Calculated properties

Formula, Symmetry, Case, Functional, Remark, Result, expt.
Hf3TiIn, Imm2, +1% uniaxial strain along [100], N12, -, atomic volume 20.6 Å³ per atom, -
AgHf3, P4/mmm, -, LAK, -, formation enthalpy 0.05 eV per atom, -
hexagonal MgCsCl3, P6_3/mmc, -, PBEsol, -, lowest optical phonon frequency at Γ (imaginary shown as negative) 33.40 cm^-1; mean phonon thermal conductivity κ_ph at a temperature of 300 K 1.234 W/(m·K); lattice thermal conductivity perpendicular to the c axis at 300 K 0.361 W/(m·K); lattice thermal conductivity in the c direction at 300 K 2.980 W/(m·K); orientation-averaged phonon thermal conductivity at 300 K for isotopically pure material 1.271 W/(m·K), -
scheelite-type WCaO4, -, "uniaxial [001] strain of +3%, laterally clamped", HSE06, without LO-TO splitting, highest phonon wavenumber at q = 0 (without LO–TO splitting) 944 cm^-1, "unstrained WCaO4 (scheelite, I41/a): highest zone-centre phonon = 912 cm⁻¹ (quoted from earlier observation)"
Al5Ta3, Cmmm, -, r2SCAN, -, formation enthalpy -0.27 eV per atom, -
PbGa4, I4/m, with the lattice vectors of Al4Pb, HSE06, -, computed VBM–CBM gap 0.00 eV, -
BaScSiF, P4/nmm, -, HSE06, -, atomic volume 25.2 Å³ per atom, -
Co2YCaGe2, P-3m1, -, HSE06, -, lowest optical phonon frequency at Γ (imaginary shown as negative) 101.5 cm^-1, -
Pb3Co2Mn, Cmmm, with the lattice vectors of MnCo2Sn3, r2SCAN, -, density of electronic states g(E) within roughly 0.2 eV on either side of the Fermi level 0.557 states/eV per atom; spin polarisation near the Fermi level -21.03 %; largest local magnetic moment (spin contribution) 3.579 μB, -
BaYPt2, P4/mmm, -, r2SCAN, -, formation enthalpy -1.06 eV per atom, -
Zn2CdS2Se, P3m1, -, PBEsol, -, formation enthalpy -0.49 eV per atom, -
Pb3SnSTeSe2, Pmm2, +2% [100] uniaxial strain, WC, doubtful: the cell may not be fully relaxed, computed VBM–CBM gap 0.00 eV, -
defect chalcopyrite CdAl2Te4, I-4, -, r2SCAN, -, "lowest optical phonon frequency at Γ (imaginary shown as negative) 52.98 cm^-1; orientationally averaged electronic relative permittivity ε_r,∞ 7.024; direction-averaged n(0) 2.650; linear birefringence (e-ray index minus o-ray index) -0.005", -
ScYO2S, P4mm, -, SevenNet-l3i5+D3(BJ) (machine-learned potential), -, formation enthalpy -3.18 eV per atom, -
HfO2, P4_2/nmc, -2.4% (001) biaxial strain, r2SCAN, -, ΔE vs. the undeformed cell 26.54 meV per atom; ⟨σ_∥⟩ (tension positive) -16.32 GPa, -
PdSi2, I4/mcm, -, r2SCAN, -, formation enthalpy -0.01 eV per atom, -